First-principles data

Crystal & Symmetry & Case & measured & Method & Remark & Highest phonon wavenumber at q = 0 (without LO–TO splitting) [cm-1] \\
\hline
NiHg4 & Im-3m & at 3 GPa & - & DFT (PBEsol) & without LO-TO splitting & 240 \\
La3Y3TaNbS14 & P1 & - & - & MACE-MPA-0 (machine-learned potential) & without LO-TO splitting & 422 \\
AuLi$_{2}$AsS$_{4}$ & P$\bar{4}$2m, no. 111 & - & - & DFT-LDA & without LO-TO splitting & 424 \\
PbSi$_{4}$C$_{4}$Sn & P3m1, no. 156 & - & - & PET-MAD-S 1.6 (machine-learned potential) & without LO-TO splitting & 889 \\
SnMgO2 & - & sheet & - & r2SCAN meta-GGA & without LO-TO splitting & 638 \\
ScBN$_{2}$ & P3m1, no. 156 & - & - & MACE-MPA-0 (machine-learned potential) & without LO-TO splitting & 959 \\
SnSiGe & Cm & +1.6% biaxial strain in the (100) plane & - & DFT (PBE) & without LO-TO splitting & 368 \\
GaAlN2 & R3m & - & - & PBE+D3(BJ) & without LO-TO splitting & 713 \\
WMoAl$_{10}$ & P312, no. 149 & - & - & EAM (force field) & without LO-TO splitting & 280 \\
PbZnTe2 & P-4m2 & - & - & DFT (PBEsol) & without LO-TO splitting & 157 \\
Cd2SSe & P4/mmm & -1.6% uniaxial strain along [001] & - & r2SCAN+D4 & without LO-TO splitting & 227 \\
γ-CuBr & F-43m & +1% biaxial strain in the (001) plane & unstrained CuBr (F-43m): highest zone-centre phonon 138 cm⁻¹ (single crystal, 80 K, Raman) & GFN1-xTB (tight binding) & without LO-TO splitting & 168 \\
Ba$_{2}$SnTiO$_{6}$ & P4/mmm, no. 123 & - & - & DFT (PBEsol) & without LO-TO splitting & 687 \\
Ti2AgAl5 & P2 & - & - & PET-OMat-S (machine-learned potential) & without LO-TO splitting & 308 \\
Zr$_{3}$GeO$_{8}$ & Pmmm, no. 47 & - & - & PET-MAD-S 1.6 (machine-learned potential) & without LO-TO splitting & 845 \\
tr3-CaSi$_{2}$ & - & +1.2% biaxial strain in the (0001) plane & unstrained CaSi2 (layered Zintl phase, R-3m): highest zone-centre phonon 415 cm⁻¹ (powder, Raman spectroscopy) & DFT (PBEsol) & without LO-TO splitting & 405 \\